DFT results

According to vdW-DF-C09, Mn3Co (P4/mmm) (remark: doubtful) has a computed band gap of 0.00 eV.
According to DFT (PBE), cotunnite HfO2 (Pnma) (-1.5% biaxial strain in the (100) plane) has an E(ε) − E(0) of 5.610 meV per atom and a half-trace of the in-plane stress tensor (compression negative) of -6.105 GPa.
According to DFT (PBE), a two-dimensional crystal of MnBi2Te4 has an ionization potential (IP) of 4.65 eV.
According to r2SCAN meta-GGA, cubic barium metatitanate (Pm-3m) has a volume of 12.8 Å3/atom. As measured, it has a volume of 13.14 Å³/atom (298 K, diffraction).
According to MACE-MPA-0 (machine-learned potential), Sb4GaAlAs6 (P3m1) has a ΔEf of -0.05 eV atom⁻¹.
At the DFT (PBEsol) level, SmLaRh2Ni2 (Imm2) (at the lattice parameters of SmLaRh2Pt2) shows a computed band gap of 0.00 eV.
According to DFT-LDA, Ge2CO2 (I-4m2) (biaxial ε∥ = -0.5%, (001) plane) has an E(ε) − E(0) of 0.533 meV per atom and a half-trace of the in-plane stress tensor (compression negative) of -1.462 GPa.
According to PBEsol0, lithium indate (P-6m2) has a computed Eg (direct) of 2.937 eV.